Calculated properties

hexagonal Co₄InZn (space group P6̄m2) by PET-OMat-S (machine-learned potential) → elastic constant C44 10.21 GPa
tetragonal SnSi₃Se₈ (space group P4̄) by PET-MAD-S 1.6 (machine-learned potential) → elastic constant C44 24.09 GPa
trigonal SnSi₄C₅ (space group P3m1) by MACE-MPA-0 (machine-learned potential) → elastic constant C44 103.7 GPa
platinum (Pt) by DFT-PBE → elastic constant C44 63.41 GPa, Poisson's ratio (Hill average) 0.398, longitudinal speed of sound in a polycrystal 3.940 km/s, transverse speed of sound in a polycrystal 1.620 km/s, elastic Debye temperature 218.4 K; vs lab value: C44 = 76.5 GPa (single crystal, 300 K), Poisson's ratio = 0.3961 (cubic, 298 K), longitudinal speed of sound = 3.96 km/s (298 K), transverse speed of sound = 1730 m/s (293 K), Debye temperature = 240 K (low-temperature value)
Nd2CuS4 (space group I4/mmm) by SevenNet-0 (machine-learned potential) → elastic constant C44 14.16 GPa
tetragonal ScYN₂ (space group P4/mmm), at the lattice parameters of ScInN₂ by DFT-PBEsol → elastic constant C44 145.1 GPa
tetragonal Fe₄CoPtNi₂ (space group P4/mmm) by MACE-MPA-0 (machine-learned potential) → elastic constant C44 110.7 GPa
tetragonal SnGe₃Se₃Te (space group P4/mmm) by MACE-MPA-0 (machine-learned potential) → elastic constant C44 14.46 GPa, Poisson's ratio (Hill average) 0.284, longitudinal speed of sound in a polycrystal 3.978 km/s, transverse speed of sound in a polycrystal 2.185 km/s, elastic Debye temperature 247.7 K
rhombohedral AsSbSe₂Te (space group R3m) by SevenNet-0+D3(BJ) (machine-learned potential) → elastic constant C44 19.17 GPa, Poisson's ratio (Hill average) 0.387
Ti6BiSb (space group P-6m2) by SevenNet-l3i5 (machine-learned potential) → elastic constant C44 5.92 GPa
trigonal titanium orthosilicate (TiSiO₄) (space group P3̄m1) by MACE-MPA-0 (machine-learned potential) → elastic constant C44 18.07 GPa, Poisson's ratio (Hill average) 0.386, longitudinal speed of sound in a polycrystal 8.817 km/s, transverse speed of sound in a polycrystal 3.800 km/s, elastic Debye temperature 466.4 K
rhombohedral YAlN₂ (space group R3̄m) by PET-MAD-S 1.6 (machine-learned potential) → elastic constant C44 115.6 GPa, Poisson's ratio (Hill average) 0.261, longitudinal speed of sound in a polycrystal 7.911 km/s, transverse speed of sound in a polycrystal 4.499 km/s, elastic Debye temperature 661.9 K
rhombohedral La₂YAlO₆ (space group R3̄) by SevenNet-l3i5 (machine-learned potential) → elastic constant C44 42.90 GPa, Poisson's ratio (Hill average) 0.336, longitudinal speed of sound in a polycrystal 5.898 km/s, transverse speed of sound in a polycrystal 2.935 km/s, elastic Debye temperature 413.2 K
trigonal MgCdHgSe₃ (space group P3m1) by PET-OMAD-S (machine-learned potential) → elastic constant C44 11.42 GPa, Poisson's ratio (Hill average) 0.377, longitudinal speed of sound in a polycrystal 3.375 km/s, transverse speed of sound in a polycrystal 1.500 km/s, elastic Debye temperature 166.6 K
RbAu4Al6 (space group P-6m2) by PET-OMat-S (machine-learned potential) → elastic constant C44 42.01 GPa, Poisson's ratio (Hill average) 0.317, longitudinal speed of sound in a polycrystal 3.926 km/s, transverse speed of sound in a polycrystal 2.031 km/s, elastic Debye temperature 252.8 K
rhombohedral InGaSeTe (space group R3m) by PBE+D3(BJ) → elastic constant C44 9.27 GPa
trigonal CrMoN₂ (space group P3̄m1) by PET-OMat-S (machine-learned potential) → elastic constant C44 245.5 GPa, Poisson's ratio (Hill average) 0.223, longitudinal speed of sound in a polycrystal 8.060 km/s, transverse speed of sound in a polycrystal 4.812 km/s, elastic Debye temperature 755.2 K
β-tritin tetranitride by DFT-PBEsol → elastic constant C44 33.78 GPa
rhombohedral LaZnFeO₄ (space group R3m) by PET-OMat-S (machine-learned potential) → elastic constant C44 58.70 GPa, Poisson's ratio (Hill average) 0.347, longitudinal speed of sound in a polycrystal 5.790 km/s, transverse speed of sound in a polycrystal 2.803 km/s, elastic Debye temperature 387.9 K
hexagonal Ni₂CoPd (space group P6̄m2) by EAM (force field) → elastic constant C44 44.13 GPa, Poisson's ratio (Hill average) 0.343, longitudinal speed of sound in a polycrystal 4.815 km/s, transverse speed of sound in a polycrystal 2.357 km/s, elastic Debye temperature 342.9 K
LiCd (space group Fd-3m), on the lattice of LiAl by DFT-PBEsol → elastic constant C44 45.87 GPa, Poisson's ratio (Hill average) 0.369
Sc3Ga3WO12 (space group R3) by PET-MAD-S 1.6+D3(BJ) (machine-learned potential) → elastic constant C44 88.25 GPa, Poisson's ratio (Hill average) 0.302, longitudinal speed of sound in a polycrystal 6.720 km/s, transverse speed of sound in a polycrystal 3.577 km/s, elastic Debye temperature 539.1 K
trigonal ZrWN₂ (space group P3̄m1) by PET-OMat-S (machine-learned potential) → elastic constant C44 231.2 GPa
metallic silver (Ag) by DFT-r2SCAN → elastic constant C44 45.14 GPa; vs lab value: C44 = 46.12 GPa (fcc, single crystal, 300 K)